Simulation summary

* (110) Th surface (space group Fm-3m), 8.8 Å film: r²SCAN work function φ 2.86 eV [lab value: Th (Fm-3m): work function = 3.35 eV (Richardson T^2 equation, thermionic emission)]
* (100) Ga<sub>4</sub>AlAs<sub>5</sub> surface (space group I-4), 4.5 Å film: GGA-PBE work function φ 4.69 eV
* (100) C54-TiSi<sub>2</sub> surface, 6.0 Å film: r²SCAN work function φ 4.02 eV [lab value: TiSi2 (Fddd): work function = 4 eV (approximate mid-value of reported values)]
* TiS<sub>2</sub> (space group P-3m1), 2D form, 3 layers: PBE+D3(BJ) work function φ 5.82 eV
* WMoSi4 (space group C2/m), (100) surface, 12.2 Å film: GGA-PBE work function φ 4.53 eV
* tetragonal BaFe2As2 (space group I4/mmm), (101) surface, 11.3 Å film: GGA-PBE (remark: doubtful) work function φ 4.10 eV [lab value: BaFe2As2 (122-type iron arsenide, I4/mmm): work function = 1.8 eV ((001) face, photoemission spectroscopy)]
* tetragonal FeCoTe2 (space group P-4m2), two-dimensional structure, 1 layer: rev-vdW-DF2 (remark: doubtful) work function φ 4.15 eV
* YCBr, 2D form: LDA work function φ 5.00 eV
* (010) MnP-type PdGe surface (space group Pnma), 5.3 Å film: GGA-PBEsol work function φ 4.57 eV
* ScCu3 (space group I4/mmm), (100) surface, 5.9 Å film: GGA-PBE work function φ 3.81 eV
* (11-20) AgCuAl<sub>2</sub> surface (space group R3m), 7.2 Å film: GGA-PBEsol work function φ 4.08 eV
* (110) Li<sub>2</sub>CaSi surface (space group P4/mmm), 10.0 Å film: PW91 work function φ 3.23 eV